When NaPb$_{4}$B$_{3}$N$_{6}$ (space group #229) is calculated with mTASK, the computed bandgap is 0.21 eV. When ordered PbSnS$_{0.5}$Se$_{1.5}$ (space group #12) is calculated with HSE06, the computed bandgap is 0.24 eV. We ran HSE06 on the (11-20) surface of Ta$_{2}$Nb$_{2}$CN$_{3}$ (space group #164) (thickness t = 6.1 Å) and found that its computed bandgap is 0.00 eV. We ran r²SCAN+rVV10 on the (001) surface of Pt$_{4}$Ag (space group #12) (thickness t = 17.9 Å) and found that its computed bandgap is 0.00 eV. When the (10-10) surface of IrPtTe6 (space group R-3) (9.4 Å film) is calculated with HSE06, the computed bandgap is 0.00 eV. When the (110) surface of TiVMoCo (space group F-43m) (8.4 Å film) is calculated with GGA-PBEsol, the computed bandgap is 0.00 eV. When the (11-20) surface of ordered In$_{0.5}$Al$_{1.5}$NP (space group #156) (thickness t = 8.8 Å) is calculated with HSE06, the computed bandgap is 1.16 eV. When BaSr3Cu2 (space group C2/m) is calculated with HSE06, the computed bandgap is 0.00 eV. When LaIrIn4 (space group Pmma) is calculated with r²SCAN, the computed bandgap is 0.00 eV. We ran HSE06 on the (110) surface of ordered PbS$_{0.6}$Se$_{0.4}$ (space group #139) (thickness t = 12.0 Å) and found that its computed bandgap is 1.78 eV. We ran HSE06+D3 on Hf5S5Se3Te2 (space group Cm) and found that its computed bandgap is 0.61 eV. We ran HSE06 on BaAgP (space group P63/mmc) and found that its computed bandgap is 0.77 eV. We ran LDA on the (110) surface of GaTaO$_{4}$ (gallium tantalate) (space group #30) (thickness t = 8.5 Å) and found that its computed bandgap is 3.31 eV. When bulk GaTaO4 (P2/c) is measured, the band gap is 4.61 eV (powder, diffuse reflectance). We ran GGA-PBEsol on the (100) surface of Sc4CS3 (space group I4/mmm) (7.6 Å film) and found that its computed bandgap is 0.00 eV. When cubic perovskite strontium ferrate(IV) (space group #221) is calculated with r²SCAN-L, the computed bandgap is 0.00 eV. Experimentally, SrFeO3 (Pm-3m) has a band gap of 0.0 eV (film, ellipsometry). When the (100) surface of TaMo6 (space group I4/mmm) (7.9 Å film) is calculated with GGA-PBEsol, the computed bandgap is 0.00 eV. We ran evGW0@r²SCAN on La6SeSO6 (space group R3) and found that its computed bandgap is 1.43 eV. When the (10-10) surface of AcOH (space group R-3m) (7.2 Å film) is calculated with GGA-PBEsol, the computed bandgap is 2.41 eV. When the (010) surface of ordered Sn$_{0.4}$Ge$_{0.6}$Te (space group #8) (thickness t = 6.4 Å) is calculated with HISS, the computed bandgap is 0.62 eV. We ran HISS on the (101) surface of BaFe$_{2}$Si$_{2}$ (space group #139) (thickness t = 7.6 Å) and found that its computed bandgap is 0.00 eV. We ran r²SCAN on the (001) surface of HgP$_{2}$ (space group #96) (thickness t = 9.8 Å) and found that its computed bandgap is 1.44 eV. We ran HSE06 on CdZn4Se4Te (space group Imm2) and found that its computed bandgap is 1.56 eV. When a (010) surface slab of CaAgGe$_{2}$ (about 8 Å thick, orientation given in the ordered crystal's axes, with cadmium in place of the outermost silver) is calculated with r²SCAN, the computed bandgap is 0.00 eV. We ran GGA-PBEsol on the (100) surface of TaMo (space group #12) (thickness t = 11.9 Å) and found that its computed bandgap is 0.00 eV. When the (010) surface of Y$_{2}$PdGe (space group #38) (thickness t = 5.8 Å) is calculated with r²SCAN, the computed bandgap is 0.00 eV. When the (0001) surface of SnTe2 (space group P-3m1) (11.3 Å film) is calculated with HSE06, the computed bandgap is 0.00 eV. We ran LDA on the (100) surface of Pt$_{2}$CuAl (space group #139) (thickness t = 9.9 Å) and found that its computed bandgap is 0.00 eV. We ran HSE06 on the (110) surface of Pt$_{3}$Zn$_{2}$ (space group #123) (thickness t = 6.0 Å) and found that its computed bandgap is 0.00 eV. When the (11-20) surface of CsGeSbBr$_{6}$ (space group #149) (thickness t = 3.6 Å) is calculated with HSE06, the computed bandgap is 2.98 eV. When Hf$_{2}$MoSi$_{2}$ (space group #127) is calculated with HSE06, the computed bandgap is 0.00 eV. We ran HSE06 on the (100) surface of ordered SrSe$_{0.8}$Te$_{0.2}$ (space group #87) (thickness t = 5.0 Å) and found that its computed bandgap is 3.20 eV. When YScAlInN$_{4}$ (space group #8) is calculated with PBE0, the computed bandgap is 3.13 eV.